crystal  space group  system  lab value  functional  remark  result
Zn6SSe2Te3  Pm  -  -  HSE06@PBE  -  computed minimum direct band gap 1.857 eV
tetragonal CrPd4Au3  I4/mmm, #139  spin-polarized, FM  -  PBEsol  -  density of states within about 0.4 eV of the Fermi energy 0.802 states/eV per atom; degree of spin polarisation around EF 43.84 %; highest spin magnetic moment among all atomic sites 3.017 μB
monoclinic CoNi4Cu3  P2/m, #10  (001) biaxial strain, ε = +1%  -  HISS  doubtful  atomic volume 12.2 Å³/atom
monoclinic BaZn2  C2/c, #15  -  -  BEEF-vdW  -  atomic volume 27.7 Å³/atom
trigonal Li2AgF3  P-3m1, #164  1.5 GPa  -  PBEsol  -  strong optical absorption onset E_onset at 10 μm⁻¹ 3.704 eV; R at 589 nm 9.645 %; index of refraction n for 589 nm light 1.901; optical extinction coefficient at a wavelength of 589 nm 0.000; index of refraction n for 193 nm light 1.298; optical extinction coefficient at a wavelength of 193 nm 0.616
CaSnO2  Pmmn  -  -  r2SCAN+rVV10  -  hole conductivity effective mass (directional harmonic mean) 0.738 m_0; median ħω of optical transitions 1.448 eV
rhombohedral Pb2BiI  R-3m, #166  -  -  MACE-MPA-0 (machine-learned potential)  -  E_form -0.27 eV/atom
Heusler-type trimanganese silicide  -  -  ordered moment = 1.72 μB (single crystal, for Mn, single-crystal neutron diffraction)  r2SCAN  -  density of states within about 0.2 eV of the Fermi energy 0.573 states/eV per atom; Fermi-surface average of vF 2.630 10⁵ m/s; degree of spin polarisation around EF 59.69 %; highest spin magnetic moment among all atomic sites 2.856 μB
Mn6Bi2P  P-62m  spins alternating (0001) planes  -  optB88-vdW  -  total magnetic moment per atom 0.36 μ_B/atom
Sr6In2O  Fm-3m  -  -  HSE06  -  density of states within about 0.2 eV of the Fermi energy 1.008 states/eV per atom
orthorhombic Ni2In  Cmcm, #63  uniaxial strain ε = -1.5% along [100]  unstrained Ni2In (P63/mmc): volume = 12.97 Å³/atom (diffraction)  r2SCAN  -  atomic volume 13.5 Å³/atom
tetragonal Hf8Cr  I4/mmm, #139  -  -  PBEsol  -  atomic volume 20.3 Å³/atom
tetragonal RuAu6Al  P4/mmm, #123  -  -  PBEsol  doubtful  density of states within about 0.4 eV of the Fermi energy 0.695 states/eV per atom
Mg3YTe4  Cmmm  -  -  LDA  -  density of states within about 0.2 eV of the Fermi energy 0.366 states/eV per atom
orthorhombic ordered Si1.5Ge0.5C  Cmc2_1, #36  +1% axial strain along [100] at fixed cross-section  -  r2SCAN  -  hole conductivity effective mass (directional harmonic mean) 0.688 m_0; E_strain 1.392 meV/atom; uniaxial stress (+ tensile, − compressive) 3.444 GPa
orthorhombic Mo3CAs  Cmcm, #63  -  -  r2SCAN+SOC  -  atomic volume 13.6 Å³/atom
tetragonal Rh5GaAs  P4/mmm, #123  -  -  r2SCAN  -  atomic volume 14.6 Å³/atom
monoclinic IrRhPt4Al8  P2/m, #10  -  -  r2SCAN  -  lattice parameter a 7.277 angstrom; unit-cell edge length b 4.222 angstrom; cell length c 7.309 angstrom; crystallographic density Dx 10.13 g/cm^3; average nearest-neighbor distance 2.535 angstrom; interaxial angle β in the conventional cell 109.5 deg
trigonal SnSeTe  P-3m1, #164  -  -  r2SCAN+D3(BJ)  -  atomic volume 27.7 Å³/atom
monoclinic C4H6P10  P2_1/c, #14  -  -  r2SCAN+D3(BJ)  -  mean first-shell distance ⟨R⟩ for the P site 1.724 angstrom
tetragonal Sc3Co2Zn  P4/mmm, #123  -  -  HSE06  -  density of states within about 0.2 eV of the Fermi energy 0.386 states/eV per atom; degree of spin polarisation around EF 41.93 %; highest spin magnetic moment among all atomic sites 1.580 μB
Sr2Sc2O5  P4/mmm  -1% uniaxial strain along [100]  -  HSE06  doubtful  hole conductivity effective mass (directional harmonic mean) 1.122 m_0
tetragonal Mn2B (dimanganese boride)  I4/mcm, #140  (001) biaxial strain, ε = -1.5%  unstrained Mn2B (I4/mcm): volume = 9.29 Å³/atom (diffraction)  r2SCAN  -  atomic volume 8.4 Å³/atom
tetragonal Sr3Zn  P4/mmm, #123  -  -  PBEsol  -  atomic volume 39.3 Å³/atom